Computed values

rVV10 gives MnSiO3 (manganese metasilicate) (P21/c) a spin moment at the Mn site of 4.06 μ_B. revPBE+D3 gives InSb2S4Cl (C2/m) a volume per atom of 23.2 Å³ per atom. In experiments on it, the volume is 24.32 Å³/atom (293 K, diffraction). HSE06+D3 gives matlockite-type lead fluorobromide a G (polycrystalline average) of 21.1 GPa, an E (polycrystalline average) of 55.6 GPa, a Poisson coefficient ν in the isotropic approximation of 0.316, an elastic stiffness coefficient c11 of 82.7 GPa, an elastic stiffness coefficient c12 of 44.2 GPa and an elastic stiffness coefficient c13 of 40.1 GPa. rVV10 gives calcite-type vanadium borate a cell length a of 4.656 Å and a length of lattice vector c of 14.643 Å. When it is measured, a = 4.573, c = 14.32 Å (diffraction). r2SCANh gives α-titanium a cell length a of 2.930 Å and a length of lattice vector c of 4.637 Å. Experiment gives it a = 2.951 Å (alpha, hcp, powder, XRD). optB88-vdW predicts that CsCdAuS2 (Cmme) has a cell length a of 6.630 Å, a b-axis lattice constant of 13.890 Å and a length of lattice vector c of 6.173 Å. Measurements on it find a = 6.583, b = 14.055, c = 6.037 Å (diffraction, on the paper's own axes). rev-vdW-DF2 gives zinc-blende magnesium sulfide a volume per atom of 22.8 Å³ per atom. Experimentally, MgS (Fm-3m) has a volume of 17.61 Å³/atom (diffraction). B3LYP gives Sr(N3)2 (Fddd) an εs of 6.6. Measurements on Sr(N3)2 (Fddd) find a static permittivity of 8.3. r2SCAN+D4 gives ceria (CeO2) (Fm-3m) a theoretical VBM–CBM gap of 2.22 eV. Experiment gives it a band gap of 3.2 eV (cubic). DFT (PBE) predicts that full-Heusler LiPd2Ge has a volume per atom of 14.1 Å³ per atom. r2SCANh predicts that Pb4V2O4(Se2O5)(SeO3)4 (Fdd2) (r²SCAN-relaxed geometry) has a theoretical VBM–CBM gap of 3.31 eV. r2SCAN meta-GGA gives C15 ZrMo2 (Fd-3m) an elastic stiffness coefficient c33 of 266 GPa, an elastic stiffness coefficient c44 of 66.6 GPa and an elastic stiffness coefficient c66 of 66.6 GPa. BLYP gives TaCl3 (tantalum trichloride) (C2/m) (remark: it relaxed far from the starting structure) a cell length a of 6.427 Å, a b-axis lattice constant of 10.108 Å, a length of lattice vector c of 10.877 Å and an angle between the a and c axes of 98.27 degrees. revTPSS gives fluorite-type cobalt disilicide (Fm-3m) an enthalpy of formation of -0.55 eV atom⁻¹. In the lab, CoSi2 (Fm-3m) shows a formation enthalpy of -24.6 kcal/mol (298 K). G0W0 from r2SCAN gives ferroelectric lithium tantalate (r²SCAN-relaxed geometry) a theoretical VBM–CBM gap of 5.89 eV. When LiTaO3 (R3c) is measured, the band gap is 4.7 eV. HSE06, corrected for spin-orbit coupling predicts that beta-uranium(VI) oxide has a theoretical VBM–CBM gap of 2.93 eV. Experimentally, it has a band gap of 2.17 eV (experimental value quoted from Idriss). DFT (PBEsol) gives Cu2O(SO4) (C2/m) a spin moment at the Cu site of 0.48 μ_B. As measured, Cu2O(SO4) (C2/m) has an ordered moment of 0.86 μB (monoclinic dolerophanite, for Cu, 1.5 K, neutron powder diffraction). vdW-DF3-opt2 predicts that CsErZnTe3 (Cmcm) has a volume per atom of 34.7 Å³ per atom. As measured, it has a volume of 35.01 Å³/atom (153 K, diffraction). r2SCAN0 predicts that orthorhombic ruthenium sesquisilicide has a theoretical Eg^dir of 1.81 eV. Measurements on it find a band gap of 0.7 eV (low-temperature, thermal gap, approximate). vdW-DF2 gives orthorhombic beryllium silicon nitride (Pna21) an enthalpy of formation of -1.22 eV atom⁻¹. DFT-LDA gives trirutile nickel tantalate an ion-clamped dielectric constant of 8.00. optB86b-vdW gives Tb4GaSbS9 (Aea2) a volume per atom of 21.7 Å³ per atom. As measured, it has a volume of 21.94 Å³/atom (293 K, diffraction). HSE06 hybrid DFT gives OsO2 (P42/mnm) a cell length a of 4.501 Å and a length of lattice vector c of 3.171 Å. Measurements on it find a = 4.51, c = 3.19 Å (tetragonal). BEEF-vdW predicts that demicheleite-(Cl) (bismuth sulfochloride) (Pnma) has a cell length a of 7.656 Å, a b-axis lattice constant of 4.030 Å and a length of lattice vector c of 11.519 Å. Experiment gives BiSCl (Pnma) a = 7.75, b = 3.994, c = 9.976 Å (powder X-ray diffraction, on the paper's own axes).